Computed values

formula & symmetry & system & method & result & experiment \\
\hline
monoclinic AsIn$_{3}$Te$_{3}$ & No. 8 & carriers: both & HSE06 with spin-orbit coupling where it matters, over all directions & electron effective mass 0.10 electron masses & - \\
orthorhombic Ge$_{6}$Rh$_{3}$RuY & No. 35 & spin polarization neglected & DFT-r2SCAN & formation energy -0.59 eV per atom & - \\
half-Heusler AsIrZr & No. 216 & (100)-oriented surface & DFT-r2SCAN & surface energy 1.96 J/m² & - \\
monoclinic FeNbTe$_{3}$ & No. 11 & - & r2SCAN+rVV10 & volume 26.8 Å³ per atom & - \\
ScNbC2 & R-3m & (10-14) surface & DFT-r2SCAN & adsorption energy of whole H2 in r2SCAN -0.14 eV & - \\
tetragonal B$_{2}$CS & No. 122 & - & r2SCAN+rVV10 & density 3.10 g/cm³; energy above competing phases 53 meV/atom; cohesive energy 6.08 eV/atom & - \\
tetragonal AuSe$_{4}$Sn$_{5}$ & No. 87 & (110)-oriented surface, slab: large & the study of adsorption in HSE06+D4 (starting from r2SCAN+rVV10's structures) & adsorption energy of CO by HSE06+D4 -0.16 eV & - \\
monoclinic Ba$_{15}$O$_{64}$SrTi$_{24}$ & No. 8 & - & DFT-r2SCAN & magnetic moment 0.00 μB per atom & - \\
SrAl3Si & I4mm & - & DFT-r2SCAN & shear modulus 34 GPa; Young's modulus 87 GPa & - \\
trigonal N$_{3}$ScZr$_{2}$ & No. 164 & - & DFT-r2SCAN & volume 11.8 Å³ per atom & - \\
trigonal Bi$_{2}$La$_{3}$Se & No. 164 & - & r2SCAN+rVV10 & elongation of the equilibrium shape 1; flatness of the equilibrium shape 1.01; share of the equilibrium shape on its main form of face 99 %; mean surface energy of the equilibrium shape 0.649 J/m²; formation energy of a 5 nm particle -1.411 eV per atom & - \\
monoclinic CuO$_{5}$Ti$_{2}$ & No. 15 & - & r2SCAN+U & shear modulus 68 GPa; Young's modulus 180 GPa & - \\
ZnCsBr$_3$ & C2/c & - & r2SCAN+rVV10 & volume 33.6 Å³ per atom & - \\
tetragonal Nb$_{5}$Si$_{3}$ & No. 140 & Ir at infinite dilution & DFT-r2SCAN & heat of solution of Ir -0.97 eV; heat of solution of Ir at saturation 0.58 eV; change of volume by one atom of Ir 2.8 Å³ & - \\
tetragonal Fe$_{5}$Pd$_{7}$ & No. 123 & - & DFT-PBEsol & bulk modulus 197 GPa & - \\
Li3LaBi2 & P-3m1 & - & DFT-r2SCAN & density 6.50 g/cm³; energy above competing phases -28 meV/atom; cohesive energy 3.09 eV/atom & - \\
orthorhombic HfMoNb$_{2}$ & No. 71 & (010)-oriented surface & DFT-r2SCAN & surface energy 2.27 J/m² & - \\
triclinic Bi$_{16}$NbO$_{48}$Sc$_{15}$ & No. 1 & - & DFT-r2SCAN & shear modulus 43 GPa; Young's modulus 110 GPa & - \\
triclinic In$_{7}$Se$_{20}$W & No. 1 & (1-10)-oriented surface & r2SCAN+rVV10 & surface energy 0.15 J/m² & - \\
orthorhombic Sr$_{2}$Cr$_{2}$F$_{10}$·H$_{2}$O & No. 64 & - & r2SCAN+U & density 3.93 g/cm³; energy above competing phases -19 meV/atom & - \\
ilmenite-type CuO$_{3}$V & No. 148 & - & an optimally tuned hybrid with spin-orbit coupling & computed band gap 1.18 eV & - \\
cubic AuNaTe & No. 216 & spin polarization neglected & r2SCAN+rVV10 & volume 25.4 Å³ per atom & AuNaTe (P63/mmc): volume 25.54 Å³/atom (diffraction) \\
rhombohedral Ag$_{17}$HgPt$_{9}$ & No. 160 & - & DFT-r2SCAN & formation energy -0.05 eV per atom & - \\
trigonal Cl$_{6}$Mg$_{2}$Sr & No. 162 & - & r2SCAN+rVV10 & formation energy -2.45 eV per atom & - \\